{"compound": "trigonal SrCd₂As₂", "space_group": "P3̄m1", "method": "PBEsol", "volume [Å³ per atom]": 25.1}
{"compound": "Mg4PtCu3", "space_group": "P4/mmm", "method": "r2SCAN", "volume [Å³ per atom]": 15.3}
{"compound": "CoVO4", "space_group": "Cmmm", "system": "+2% biaxial strain in the (100) plane", "method": "PET-MAD-S 1.6 (machine-learned potential)", "volume [Å³ per atom]": 9.3}
{"compound": "rhombohedral Ba₂BiBr", "space_group": "R3̄m", "system": "(0001) in-plane biaxial strain of -2%", "method": "PET-OMat-S (machine-learned potential)", "volume [Å³ per atom]": 44.1}
{"compound": "B2 NiGa", "space_group": "Pm3̄m", "method": "rSCAN", "volume [Å³ per atom]": 11.9, "expt.": "volume 12.02 Å³/atom (diffraction)"}
{"compound": "trigonal Ti₃TaAl₂C₂", "space_group": "P3̄m1", "method": "PBEsol", "volume [Å³ per atom]": 13.8}
{"compound": "hexagonal Ta₄ZnGaC₂", "space_group": "P6̄m2", "method": "PBEsol", "volume [Å³ per atom]": 14.1}
{"compound": "cubic Ta (tantalum)", "space_group": "Im3̄m", "method": "GAM", "volume [Å³ per atom]": 18.4, "expt.": "volume 18.01 Å³/atom (diffraction)"}